1. YPdAu₄ in F4̄3m: r2SCAN-L volume 19.5 Å³ per atom
2. MgLaCu₂ in Fm3̄m, (111) plane strained biaxially by +3.6%: DFT-LDA volume 19.6 Å³ per atom
3. Pt₅Li in P4/mmm: GGA-PBEsol volume 14.5 Å³ per atom
4. CaZrB₄ in P6/mmm: BEEF-vdW volume 11.2 Å³ per atom
5. Cd₄HgSTe₄ in R3m: PET-MAD-S 1.6+D3(BJ) (machine-learned potential) volume 32.6 Å³ per atom
6. ZnInAsSe in R3m, (0001) plane strained biaxially by -0.5%: HSE volume 25.8 Å³ per atom
7. Ti₆Nb₄CoPd in I4/mmm, (110) plane strained biaxially by +0.5%: MACE-MPA-0 (machine-learned potential) volume 16.6 Å³ per atom
8. KNbO3 in P4mm: MACE-MPA-0 (machine-learned potential) volume 13.7 Å³ per atom [lab value: volume = 12.98 Å³/atom (diffraction)]
9. YInGe₂O₇ in C2: r²SCAN volume 13.4 Å³ per atom
10. Ni₃Sn₄ in C2/m: GGA-PBEsol volume 17.5 Å³ per atom [lab value: volume = 17.86 Å³/atom (diffraction)]
11. Ca₂ZnN₂ in C2/m: r²SCAN volume 16.3 Å³ per atom [lab value: Ca2ZnN2 (I4/mmm): volume = 16.26 Å³/atom (diffraction)]
12. MgC₂ (magnesium acetylide) in P4₂/mnm, (001) plane strained biaxially by +0.5%: DFT-LDA volume 12.2 Å³ per atom
13. ZrPtZnIn in Imm2: HSE volume 17.9 Å³ per atom
14. ZrW₂Mo₅ in I4/mmm: r²SCAN volume 16.3 Å³ per atom
15. CdTe (cadmium telluride) in R3m: MACE-MPA-0 (machine-learned potential) volume 36.8 Å³ per atom [lab value: CdTe (F-43m): volume = 34.01 Å³/atom (diffraction)]
16. r-boron nitride in R3m, +3% strain applied along the [112̄0] axis: r2SCAN+rVV10 volume 9.0 Å³ per atom [lab value: unstrained BN (F-43m): volume = 5.91 Å³/atom (diffraction)]